With r²SCAN, we obtain for SrPdIn₃(100) surface (I4mm, no. 107) a workfunction of 3.8 eV.

Calculations on TiV₂O₄ (Fd3̄m, no. 227) with r2SCAN+U yield a volume per atom of 11 A^3/atom.

Calculations on chalcopyrite CuAlS₂ (I4̄2d, no. 122) with HSE yield a HSE06 bulk modulus of 81 GPa, a shear modulus calculated with the HSE06 hybrid functional of 36 GPa and an elastic modulus E at the HSE06 level of 94 GPa. In experiments on it, the bulk modulus is 99 GPa (300 K, X-ray diffraction under pressure).

With r²SCAN, we obtain for SrCa(O2)2 (C2) a theoretical band gap of 3.6 eV.

With r²SCAN, we obtain for CeGa₂H₂ (P3̄m1, no. 164) an E_f of -0.5 eV per atom.

Calculations on K3Na(SO4)2 (P-3m1) with r²SCAN yield a ρ_calc of 2.73 g cm⁻³, an E_compound − E_competing phases of -4 meV/atom and an E_coh of 4.34 eV per atom. Measurements on K3Na(SO4)2 (P-3m1) find a density of 2.697 g/cm³ (glaserite).

With r²SCAN, we obtain for LiAs (P2₁/c, no. 14) an E_f of -0.6 eV per atom.

With HSE, we obtain for TlYS₂ (R3̄m, no. 166) an E_f of -1.7 eV per atom.